Calculated properties

According to DFT-r2SCAN, NiPt in C2/m has a net magnetic moment of 0.6 μB/atom. As measured, NiPt (disordered, Fm-3m) has a saturation moment per atom of 0.25 μB (disordered, vibrating sample magnetometer).
According to DFT-HSE06, Pd₂AgZn in #123 (on the lattice of Au2AgZn) has a calculated band gap of 0.0 eV.
According to r2SCAN+D3(BJ)-ATM, SrCuGe in #194 (+1.6% biaxial strain in the (11-20) plane, other dimensions held) has a density of states within about 0.2 eV of the Fermi level of 0.713 states/eV per atom, an energy relative to the unstrained cell of 4.753 meV/atom and a mean in-plane stress, positive in tension of 1.994 GPa.
At the DFT-HSE06 level, In₂GaAl₂N₅ in #160 shows a calculated smallest direct gap of 1.837 eV.
According to DFT-PBEsol, ZrTi₂TaN₄ in #160 has a bulk modulus of 300 GPa.
According to DFT-PBEsol, Fe4ZnGa3Al4 in Imm2 (remark: doubtful: the average over energy may be far from the value at the Fermi level itself, and can even change the other way) has a density of states within about 0.4 eV of the Fermi level of 0.672 states/eV per atom.
At the DFT-HSE06 level, stannite Ag₂CdSnSe₄ (+1.5% biaxial strain in the (110) plane) shows a calculated smallest direct gap of 0.718 eV, an energy relative to the unstrained cell of 2.746 meV/atom and a mean in-plane stress, positive in tension of 1.106 GPa.
According to optB86b-vdW, YRu2GeSi in I4mm (+1% biaxial strain in the (001) plane) has an energy relative to the unstrained cell of 2.631 meV/atom and a mean in-plane stress, positive in tension of 2.579 GPa.
At the DFT-HSE06 level, chalcopyrite ZnSiSb₂ (remark: doubtful: it includes the strain energy of another functional's geometry) shows a formation energy of 0.0 eV/atom.
According to DFT (LDA), SrPbTe₂ in #166 has a calculated smallest direct gap of 1.418 eV.
At the OFR2 level, Cu₃Ni in #225 shows a volume of 11 Å³/atom.
According to DFT-PBEsol, Zr₃Ti₃MgSe₂ in #189 has a density of states within about 0.2 eV of the Fermi level of 0.517 states/eV per atom, a shear modulus (Hill average) of 57.20 GPa, a Young's modulus (Hill average) of 148.6 GPa, an elastic constant C11 of 193.6 GPa, an elastic constant C12 of 85.87 GPa and an elastic constant C13 of 94.48 GPa.
At the DFT-PBEsol level, SnPbGe₂Si₈ in #1 shows a volume of 23 Å³/atom.
At the DFT-r2SCAN level, MgCuZn in #107 shows a density of states within about 0.2 eV of the Fermi level of 0.233 states/eV per atom, a mean Fermi velocity of 11.88 10⁵ m/s, a Drude plasma energy (mean over directions) of 8.066 eV, a Drude plasma energy (in the basal plane) of 8.192 eV, a Drude plasma energy (along c) of 7.810 eV and a resistivity times mean free path, ρλ (mean over directions) of 9.831 10⁻¹⁶ Ω m².
According to OFR2, Pt₄AgTiCu₄ in #47 (at 5 GPa) has a density of states within about 0.2 eV of the Fermi level of 0.495 states/eV per atom.
At the DFT-PBEsol level, reidite (ZrSiO₄) (at 10 GPa) (remark: without LO-TO splitting) shows a highest zone-center phonon frequency of 912 cm-1. In experiments on ZrSiO4 (I41/a) at ambient pressure, the highest zone-centre phonon is 887 cm⁻¹ (298 K, Raman).
According to HISS, Sr₄AsBiO in #107 (on the lattice of Sr4PBiO) has a calculated smallest direct gap of 1.980 eV.
According to GFN1-xTB (tight binding), InGaAlAs3 in P3m1 has a volume of 24 Å³/atom.
According to PET-OMAD-S (machine-learned potential), Sc₃ZrSn₂ in #115 has a bulk modulus of 73 GPa.
At the DFT-r2SCAN level, Cr2Ir in Fd-3m shows a lowest optical phonon at the zone centre (negative if imaginary) of 84.87 cm⁻¹.
According to DFT-PBEsol, AuIn in #2 has a phonon-limited resistivity at 300 K of 8 μΩ cm.
At the DFT-PBEsol level, Sr₂YScAg₄Zn₂ in #21 (remark: without LO-TO splitting) shows a highest zone-center phonon frequency of 200 cm-1.
At the mTASK level, Na3InP2O8 in C2/m shows a hole mass (harmonic mean over directions) of 2.102 m_e.
At the r2SCAN+D3(BJ) level, BClBrI in #11 (at 2 GPa) (remark: without LO-TO splitting) shows a highest zone-center phonon frequency of 884 cm-1.
At the DFT-PBEsol level, Hf2InN in P63/mmc shows a density of states within about 0.2 eV of the Fermi level of 0.354 states/eV per atom.
According to DFT-r2SCAN, PtNi₅ in #187 has a volume of 12 Å³/atom.
According to HISS, Li₃CoO₄ in #65 (on the lattice of Li3IrO4) has a largest spin moment on one atom of 1.779 μB.
According to DFT (LDA), LiAgSe in P63/mmc (remark: doubtful: it relaxed to a cell whose proportions differ from the given one's by over 8%) has a volume of 18 Å³/atom.
According to DFT-HSE06, LiYRhSb in #216 has a calculated band gap of 1.0 eV.
According to DFT-PBEsol, Mg₂Y₆Ga₃Si in #107 (-2.4% biaxial strain in the (001) plane) has a density of states within about 0.4 eV of the Fermi level of 0.674 states/eV per atom, an energy relative to the unstrained cell of 4.736 meV/atom and a mean in-plane stress, positive in tension of -1.191 GPa.
At the rev-vdW-DF2 level, Pt in I4/mmm shows a density of states within about 0.2 eV of the Fermi level of 1.144 states/eV per atom and a mean Fermi velocity of 6.465 10⁵ m/s.
According to MACE-MPA-0 (machine-learned potential), Zr₂CoNi in #11 (+0.5% biaxial strain in the (001) plane) (remark: without LO-TO splitting) has a highest zone-center phonon frequency of 188 cm-1.